BaTiO3 in Amm2; PBEsol; lowest optical phonon frequency at Γ (imaginary shown as negative): -77.92 1/cm; one-third of the trace of the high-frequency dielectric tensor: 6.026; static refractive index n(0) averaged over directions: 2.455; vs measured: refractive index 2.395 (orthorhombic, at 589 nm, least principal value); BaTiO3 (P4mm): electronic permittivity 5.76 (approximate, square of visible refractive index 2.4)
HfGe4SiN8 in R3m; PBE+rVV10L; calculated band-gap energy: 1.53 eV
trigonal ClN2P in P3m1; MACE-MPA-0 (machine-learned potential) (remark: doubtful: it includes the strain energy of another functional's geometry); heat of formation: 0.83 eV per atom
cubic AgTi in Pm-3m; WC; C12: 126.5 GPa; largest local magnetic moment (spin contribution): 0.919 μB; ν (Hill average): 0.381
AlAsO4 in P3121, +2% biaxial strain in the (0001) plane; PBE; strain along the (0001) plane normal: -0.895 %
BrCl3N4Ti4, two-dimensional (2D) nanosheet; PBE; calculated band-gap energy: 0.57 eV
trigonal AlGa3N4 in P3m1; HSE06@PBE; calculated band-gap energy: 3.39 eV; vs measured: Al0.25Ga0.75N (alloy): optical gap 4.2 eV (film, nanostructure, 10 K, approximate absorption edge, waveguide layer in GaN quantum dot heterostructure, photoluminescence excitation)
beta-Si3N4 in P63/m, +3.6% biaxial strain in the (0001) plane; SevenNet-l3i5 (machine-learned potential); cell volume per atom: 11.3 Å^3/atom; vs measured: unstrained Si3N4 (P63/m): volume 10.39 Å³/atom (150 K, diffraction)
orthorhombic calcium hydride, -2.4% (010) biaxial strain, out-of-plane dimension fixed; WC (remark: doubtful: the result may have an error that comes from the set-up or the analysis); me*: 0.71 m_e
hexagonal Ag3Ni2Sr in P6/mmm, -0.5% isotropic strain within the (0001) plane; LDA (remark: doubtful); DOS within ~0.2 eV of EF: 0.547 states/eV per atom
monoclinic CuGaO4Si in Cc; optB88-vdW; me*: 1.40 m_e
cubic C3Hf4N in Pm-3m; PBE; bulk elastic modulus: 250 GPa
In2SbBi in P4mm, +1.5% uniaxial strain along [100]; PBE+D3(BJ); DOS within ~0.2 eV of EF: 0.286 states/eV per atom; average band velocity magnitude at EF: 6.410 10⁵ m/s; E(ε) − E(0): 1.031 meV atom⁻¹; uniaxial normal stress (compression negative): 0.783 GPa
ZrTe2 in P63/mmc; LDA; cell volume per atom: 29.4 Å^3/atom
trigonal Cd5MgS3Se3 in P3m1, -1% isotropic strain within the (0001) plane; PBE; cell volume per atom: 27.1 Å^3/atom
Hg3STe2 in P3m1, +0.75% uniaxial strain along [0001]; PBE+D3; lowest optical phonon frequency at Γ (imaginary shown as negative): 13.53 1/cm